compound  space group  case  method  theoretical smallest direct gap [eV]  experiment
WMoO6  Pmm2  +1.5% uniaxial strain along [001]  HSE06@PBE  2.309  -
HfMg4N4  P-43m  -  GW (G₀W₀@PBE)  3.578  -
InGa2AlP4  P-4m2  -  HSE06@PBE  2.147  -
zinc indium selenide  Aem2  -2.4% biaxial strain in the (001) plane  SCAN  1.235  unstrained ZnIn2Se4 (alloy, I-42m): smallest direct gap 1.82 eV
SbSe2  C2/c  -  DFT-PBEsol  0.253  -
titanium orthosilicate  Cmmm  +1.6% biaxial strain in the (001) plane, other dimensions held  WC  1.085  -
GaInO3  P6_3/mmc  -  PW91  1.527  GaInO3 (β-Ga2O3 type, C2/m): band gap 3.3 eV (approximate)
ZrSiC2  P6_3mc  +2% biaxial strain in the (0001) plane  GW (G₀W₀@PBEsol)  1.299  -
YSc2N3  I4/mmm  -  PBE0  2.049  -
rocksalt sodium bromide  Fm-3m  -  DFT-HSE06  5.438  band gap 7.5 eV (NaCl structure)
Ge5Si7  P3m1  -  PW91  0.340  -
AgCuAl2S4  I-4  -  HSE03  2.813  -
Al3GaSb4  P-4m2  -  HSE06@PBE  1.532  -
cinnabar (mercuric sulfide)  P3_221  -3% biaxial strain in the (0001) plane, other dimensions held  DFT-HSE06  1.746  unstrained HgS (hexagonal, P3121): band gap 2.0 eV (300 K)
AlYScN3  P3m1  on the lattice of ScInAlN3  HSEsol  2.386  -
LuTaO4  P-4m2  -  HSE06@PBE  5.033  -